DFT results

r2SCAN gives Ti3MnFe2 [P4/mmm, No. 123] (at 4 GPa) a lowest optical phonon at the zone centre (negative if imaginary) of 133.0 cm⁻¹.

WC gives Cs3Ga3Sb2AsH3 [R3, No. 146] a formation energy of -0.34 eV per atom.

SevenNet-0 (machine-learned potential) predicts that Zr2Ag3 [I4/mmm, No. 139] has a volume of 19.9 Å³ per atom.

r2SCAN predicts that Gadox (Gd2O2S) has a magnetic moment of 2.80 μB per atom.

MS2 gives B3N2P [I-4m2, No. 119] (remark: doubtful) a hole mass (harmonic mean over directions) of 0.318 m_e.

PBEsol gives Ca2Zn3SSe4 [R3m, No. 160] a formation energy of -1.03 eV per atom.

MS1 gives Ir3PtSn8 [Pm-3m, No. 221] a formation energy of -0.42 eV per atom.

EV93 gives Sn3PO4F3 [R3, No. 146] a computed smallest direct gap of 4.258 eV. Experiment gives it a band gap of 4.31 eV (powder, 295 K, diffuse reflectance).